Computed values

r2SCAN+rVV10 gives triclinic Y4Ti3NiO12 (P-1) (remark: not the ground state) a largest spin moment on one atom of 1.437 μB.
DFT (PBE) gives the (100) face of orthorhombic chromium tantalate (Cmmm) (13.0 Å slab) a largest spin moment on one atom of 2.290 μB.
DFT (PBEsol) gives a neutral germanium monovacancy (V_{Ge}) (site 1 of 2) in tetragonal Ge5SiN8 (I-4) (calculated in a cell of 28 atoms) (remark: doubtful) a largest spin moment on one atom of 0.258 μB.
DFT (PBEsol) predicts that a neutral Br vacancy in Cs5Cl3Br2 (Cmmm) (30-atom cell) has a largest spin moment on one atom of 0.022 μB.
In the lab, CoFe (Pm-3m) shows an ordered moment of 2.8 μB (for Fe, ordered alloy, approximate, neutron diffraction and magnetization). DFT (PBE) predicts that B2 CoFe (Pm-3m) has a largest spin moment on one atom of 2.769 μB.
HSE06 hybrid DFT gives monoclinic MgVF5 (C2/c) a largest spin moment on one atom of 1.513 μB.
DFT-LDA predicts that a carbon atom occupying a nitrogen lattice site (C_{N}) (next to 3 Al and 1 Sc) in trigonal ScAlN2 (P3m1) (substituted fraction x = 1/18) has a largest spin moment on one atom of 0.493 μB.
r2SCAN meta-GGA gives tetragonal K2ReI4Cl2 (I4/mmm) a largest spin moment on one atom of 2.528 μB.
DFT (PBEsol) predicts that a neutral tin monovacancy (V_{Sn}) (site 1 of 2) in trigonal tin nitride (P31c) (calculated in a cell of 28 atoms) has a largest spin moment on one atom of 0.877 μB.
In experiments on MnSeO3 (Pnma), the ordered moment is 4.64 μB (perovskite, for Mn, 2.6 K, neutron powder diffraction). DFT-LDA predicts that orthorhombic manganese selenite (Pnma) (remark: not the ground state) has a largest spin moment on one atom of 4.797 μB.
r2SCAN meta-GGA gives N substituting for O (site 6 of 10) in Ta3VO10 (Pm) (10% N) (remark: doubtful) a largest spin moment on one atom of 0.643 μB.
In the lab, MgFe2O4 (spinel, Fd-3m) shows an ordered moment of 3.89 μB (for Fe, Fe3+ on tetrahedral A site, 14 mol% Mg on A sites, neutron diffraction). DFT (PBEsol) gives MgFe2O4 (Imma) a largest spin moment on one atom of 3.681 μB.
r2SCAN+rVV10 gives a neutral zirconium monovacancy (V_{Zr}) in tetragonal zirconia (P4_2/nmc) (calculated in a cell of 24 atoms) a largest spin moment on one atom of 0.770 μB.
DFT (PBE) predicts that the (010) face of monoclinic LiCoF4 (P2_1/c) (9.6 Å slab) (remark: not the ground state) has a largest spin moment on one atom of 2.928 μB.
PBE+D3(BJ) predicts that a bromine atom occupying a selenium lattice site (Br_{Se}) in a sheet of Al2SeS (substituted fraction x = 1/9) has a largest spin moment on one atom of 0.014 μB.
In the lab, CuV2O6 (triclinic, P-1) shows an ordered moment of 0.72 μB (for Cu, 0 K, powder neutron diffraction with NMR extrapolation). r2SCAN+D3(BJ) predicts that α-copper metavanadate has a largest spin moment on one atom of 0.640 μB.